{"formula": "orthorhombic W2TiMoSe8", "sg": "Pmm2", "xc": "GFN1-xTB (tight binding)", "remark": "doubtful: it relaxed to a cell whose proportions differ from the given one's by over 8%; without LO-TO splitting", "maximum zone-center phonon frequency (no LO-TO splitting) [1/cm]": 301}
{"formula": "rhombohedral ordered Mg2Si0.5Ge0.5", "sg": "R-3m", "xc": "r²SCAN", "remark": "without LO-TO splitting", "maximum zone-center phonon frequency (no LO-TO splitting) [1/cm]": 294}
{"formula": "monoclinic tungsten diphosphide", "sg": "C2/m", "xc": "PET-OMat-S (machine-learned potential)", "remark": "without LO-TO splitting", "maximum zone-center phonon frequency (no LO-TO splitting) [1/cm]": 460, "experimental value": "highest zone-centre phonon = 508 cm⁻¹ (single crystal, Raman scattering)"}
{"formula": "Ta3Cu2", "sg": "I4/mmm", "xc": "BEEF-vdW", "remark": "without LO-TO splitting", "maximum zone-center phonon frequency (no LO-TO splitting) [1/cm]": 192}
{"formula": "cubic YLaAgCu", "sg": "F-43m", "xc": "PBEsol", "remark": "without LO-TO splitting", "maximum zone-center phonon frequency (no LO-TO splitting) [1/cm]": 127}
{"formula": "tetragonal BaPdN", "sg": "P4_2/mmc", "xc": "PBEsol", "remark": "without LO-TO splitting", "maximum zone-center phonon frequency (no LO-TO splitting) [1/cm]": 728}
{"formula": "InAl2P3", "sg": "I-4m2", "case": "at 8 GPa", "xc": "PBEsol", "remark": "without LO-TO splitting", "maximum zone-center phonon frequency (no LO-TO splitting) [1/cm]": 476}
{"formula": "C11b Cr2Al", "sg": "I4/mmm", "xc": "HSE12", "remark": "without LO-TO splitting", "maximum zone-center phonon frequency (no LO-TO splitting) [1/cm]": 452}
{"formula": "monoclinic CdSnSiO5", "sg": "C2/c", "case": "uniaxial strain ε = -2.4% along [001]", "xc": "PBEsol", "remark": "without LO-TO splitting", "maximum zone-center phonon frequency (no LO-TO splitting) [1/cm]": 931}
{"formula": "YTiP2", "sg": "R-3m", "xc": "HSE06", "remark": "without LO-TO splitting", "maximum zone-center phonon frequency (no LO-TO splitting) [1/cm]": 359}
{"formula": "half-Heusler MnCoTe", "case": "uniaxial strain ε = +3% along [111]", "xc": "r²SCAN", "remark": "without LO-TO splitting", "maximum zone-center phonon frequency (no LO-TO splitting) [1/cm]": 239}
{"formula": "rhombohedral HfZrSnS6", "sg": "R3", "case": "in the HfTiSnS6 lattice", "xc": "r2SCAN+D3(BJ)", "remark": "without LO-TO splitting", "maximum zone-center phonon frequency (no LO-TO splitting) [1/cm]": 347}
{"formula": "Cu2CdSiS4", "sg": "Pc", "case": "on the lattice of Cu2ZnSiS4", "xc": "HSE06", "remark": "without LO-TO splitting", "maximum zone-center phonon frequency (no LO-TO splitting) [1/cm]": 562}
{"formula": "ZrTa2Rh9", "sg": "P-3m1", "case": "+2% uniaxial strain along [11-20], other dimensions held", "xc": "r²SCAN", "remark": "without LO-TO splitting", "maximum zone-center phonon frequency (no LO-TO splitting) [1/cm]": 242}
{"formula": "orthorhombic MgRhZn", "sg": "Amm2", "case": "+3% (100) biaxial strain", "xc": "PET-OMAD-S (machine-learned potential)", "remark": "without LO-TO splitting", "maximum zone-center phonon frequency (no LO-TO splitting) [1/cm]": 328}
{"formula": "rhombohedral tantalum disulfide", "sg": "R-3m", "case": "uniaxial strain ε = -1.6% along [1-100]", "xc": "HSE06+D3(BJ)", "remark": "without LO-TO splitting", "maximum zone-center phonon frequency (no LO-TO splitting) [1/cm]": 406, "experimental value": "unstrained TaS2 (2H, P63/mmc): highest zone-centre phonon = 404 cm⁻¹ (single crystal, 300 K, Raman spectroscopy)"}
{"formula": "orthorhombic K2Na2TiTe4", "sg": "C222", "xc": "HSE06", "remark": "without LO-TO splitting", "maximum zone-center phonon frequency (no LO-TO splitting) [1/cm]": 292}
{"formula": "rhombohedral CdSn2As2", "sg": "R-3m", "case": "+4.5% shear deformation between [11-20] and [1-100]", "xc": "SevenNet-0 (machine-learned potential)", "remark": "without LO-TO splitting", "maximum zone-center phonon frequency (no LO-TO splitting) [1/cm]": 157}
{"formula": "cubic LiPd2Sn", "sg": "Fm-3m", "case": "in the ZrPd2Sn lattice", "xc": "PET-MAD-S 1.6 (machine-learned potential)", "remark": "without LO-TO splitting", "maximum zone-center phonon frequency (no LO-TO splitting) [1/cm]": 278}
{"formula": "hexagonal ScCuSi", "sg": "P6_3/mmc", "xc": "PET-MAD-S 1.6 (machine-learned potential)", "remark": "without LO-TO splitting", "maximum zone-center phonon frequency (no LO-TO splitting) [1/cm]": 361}
{"formula": "cubic NiCu", "sg": "Pm-3m", "case": "in the PdCu lattice", "xc": "PET-OMat-S (machine-learned potential)", "remark": "without LO-TO splitting", "maximum zone-center phonon frequency (no LO-TO splitting) [1/cm]": 175}
{"formula": "GeScSbSe", "sg": "P3m1", "xc": "r2SCAN+D3(BJ)", "remark": "without LO-TO splitting", "maximum zone-center phonon frequency (no LO-TO splitting) [1/cm]": 297}
{"formula": "BiSBr", "sg": "P3m1", "xc": "HSE06+D3", "remark": "without LO-TO splitting", "maximum zone-center phonon frequency (no LO-TO splitting) [1/cm]": 261, "experimental value": "BiSBr (Pnma): highest zone-centre phonon = 287 cm⁻¹ (at room temperature, by Raman spectroscopy, on crystals)"}
{"formula": "monoclinic ordered AlSeCl0.5Br0.5", "sg": "Cm", "xc": "rVV10", "remark": "without LO-TO splitting", "maximum zone-center phonon frequency (no LO-TO splitting) [1/cm]": 514}
{"formula": "gray As", "sg": "R-3m", "xc": "LDA", "remark": "without LO-TO splitting", "maximum zone-center phonon frequency (no LO-TO splitting) [1/cm]": 232, "experimental value": "highest zone-centre phonon = 256 cm⁻¹ (at room temperature, by Raman spectroscopy, on a single crystal)"}
{"formula": "monoclinic HfZr2N", "sg": "C2", "case": "uniaxial strain ε = -0.5% along [100]", "xc": "PBEsol", "remark": "without LO-TO splitting", "maximum zone-center phonon frequency (no LO-TO splitting) [1/cm]": 524}
{"formula": "TiS2", "sg": "P42/mnm", "case": "at 2 GPa", "xc": "r²SCAN", "remark": "without LO-TO splitting", "maximum zone-center phonon frequency (no LO-TO splitting) [1/cm]": 416}
{"formula": "Pt2CuAl", "sg": "Pmmm", "xc": "PBEsol", "remark": "without LO-TO splitting", "maximum zone-center phonon frequency (no LO-TO splitting) [1/cm]": 298}
{"formula": "orthorhombic Al6AsSb5", "sg": "Pmm2", "xc": "PET-MAD-S 1.6 (machine-learned potential)", "remark": "without LO-TO splitting", "maximum zone-center phonon frequency (no LO-TO splitting) [1/cm]": 346}
{"formula": "monoclinic MgSbTe2Br", "sg": "C2/m", "case": "in the MgSbSe2Br lattice", "xc": "PBEsol", "remark": "without LO-TO splitting", "maximum zone-center phonon frequency (no LO-TO splitting) [1/cm]": 388}
{"formula": "InPOTeSe2", "sg": "P1", "xc": "PBEsol", "remark": "doubtful: two programs disagree under PBEsol; without LO-TO splitting", "maximum zone-center phonon frequency (no LO-TO splitting) [1/cm]": 953}
{"formula": "monoclinic FrInS2", "sg": "C2/c", "xc": "PET-MAD-S 1.6+D3(BJ) (machine-learned potential)", "remark": "without LO-TO splitting", "maximum zone-center phonon frequency (no LO-TO splitting) [1/cm]": 347}